Simulation summary

| Crystal | Space group | Case | Functional | Remark | Result | observed |
|---|---|---|---|---|---|---|
| Ti2S2SeTe | P3m1 | - | r2SCAN+rVV10 | - | D(E) averaged from about 0.2 eV below to about 0.2 eV above EF 0.379 states/eV per atom | - |
| Rb2GeSeTe | P21/m | at the lattice parameters of K2GeSeTe | DD-RSH-CAM | - | calculated minimum direct band gap 2.168 eV | - |
| HfV2N | P4/nmm | - | OFR2 | - | calculated energy band gap 0.0 eV | - |
| ScAuOSe | Cmme | - | MACE-MPA-0 (machine-learned potential) | - | heat of formation -1.8 eV atom⁻¹ | - |
| Rb2PdS2 | Immm | +0.5% uniaxial strain along [100] | WC | - | calculated minimum direct band gap 1.503 eV | - |
| Ti6O | P-31m | -1% uniaxial strain along [11-20] | DFT-r2SCAN | - | volume per atom 15 Å^3/atom | unstrained Ti6O (P-31m): volume 15.43 Å³/atom (diffraction) |
| yttrium fluorosulfide (YSF) | Pnma | -3% biaxial (001) strain at constant perpendicular cell length | TASK | - | calculated energy band gap 4.2 eV | - |
| Ti2S | P-3m1 | at the lattice parameters of Hf2S | DFT-r2SCAN | - | D(E) averaged from about 0.2 eV below to about 0.2 eV above EF 0.568 states/eV per atom; Fermi velocity averaged over the Fermi surface 2.200 10⁵ m/s | - |
| CaZn2O3 | P63mc | - | DFT-PBEsol | - | heat of formation -1.9 eV atom⁻¹ | - |
| RbTlBa2Cl6 | R3 | - | DFT-HSE06 | - | me* 1.12 m_0 | - |
| zirconium monotelluride (ZrTe) | P-6m2 | +2.4% biaxial (10-10) strain at constant perpendicular cell length | DFT-r2SCAN | - | average distance from each atom to its closest neighbor 2.969 Å; minimum first-shell distance around Te 2.969 Å; largest Te–ligand distance in the first coordination shell 2.983 Å | - |
| Sr2AuP | Fm-3m | - | PET-OMat-S (machine-learned potential) | - | heat of formation -0.9 eV atom⁻¹ | - |
| Hf2SnPtS8 | P3m1 | - | rVV10 | - | lowest zone-center optical phonon frequency (negative if imaginary) 17.22 1/cm | - |
| AgCd2InS4 | I-42m | - | DFT-PBEsol | without LO-TO splitting | ω_max(Γ) 306 1/cm | - |
| Cu3Au-type Mn3Ge | - | +2% biaxial (001) strain at constant perpendicular cell length | LAK | - | net magnetic moment μ 3.0 Bohr magnetons per atom | unstrained Mn3Ge (D0_22, I4/mmm): saturation moment per atom 0.23 μB (298 K, composition Mn3.4Ge) |
| Ta3Mo5 | P4/mmm | - | mBEEF | - | heat of formation -0.2 eV atom⁻¹ | - |